With vdW-DF-cx, we obtain for CaCl2IIn (Cmc2_1) a mh* (harmonic average over directions) of 2.442 m_e and an excess enthalpy over a mechanical mixture of Cmcm CaInCl3 and Cmcm CaInI3 of 5.860 meV atom⁻¹.
Calculations on orthorhombic perovskite potassium niobate (biaxially strained by -1.6% in the (010) plane) with optB88-vdW yield a calculated minimum vertical band gap of 2.917 eV.
Calculations on C2TiZr (R-3m) with hybrid DFT (HSE06) yield a lowest zone-center optical phonon frequency (negative if imaginary) of 218.1 1/cm.
Calculations on C5Mo3W2 (P-6m2) with MACE-MPA-0 (machine-learned potential) yield a lowest zone-center optical phonon frequency (negative if imaginary) of 71.78 1/cm.
Calculations on magnesium peroxide (Cmcm) with DFT-PBEsol yield a density of 3.049 g cm⁻³, a mean NN distance of 1.708 Å, a length of lattice vector a of 4.027 Å, a b of 7.356 Å, a c lattice constant of 4.140 Å and a mean Mg-site bond distance (CN = 8) of 2.163 Å. Experimentally, MgO2 (Pa-3) has a density of 3.3 g/cm³.
Calculations on 4H-tin disulfide (biaxially strained by +3% in the (0001) plane) with DD-RSH-CAM yield a calculated band gap of 2.06 eV. As measured, unstrained SnS2 (4-layer polytype, P63mc) has a band gap of 2.22 eV (optical absorption).
With DFT-PBEsol, we obtain for Ba2BrLiO2 (R-3m) a static εr of 8.9.
Calculations on cinnabar CdTe (P3121) with PET-MAD-S 1.6 (machine-learned potential) yield a volume of 31.4 A^3/atom. When CdTe (F-43m) is measured, the volume is 34.01 Å³/atom (diffraction).
With LAK, we obtain for double perovskite Cs2AgSbBr6 (Fm-3m) a volume of 36.7 A^3/atom.
Calculations on GdSSn (P4/nmm) with MS-PBEl yield a magnetization M of 2.37 μ_B/atom.
With DFT (LDA), we obtain for Ba2Sr2CuPdO4Se2 (I-4m2) an electronic density of states near the Fermi level (within about 0.4 eV) of 0.583 states/eV per atom.
With DFT (r2SCAN), we obtain for H6InRb3 (Fm-3m) a lowest zone-center optical phonon frequency (negative if imaginary) of -252.4 1/cm, a ⟨ε∞⟩ of 3.119, a mean long-wavelength refractive index of 1.766 and a birefringence (ne − no) of 0.000.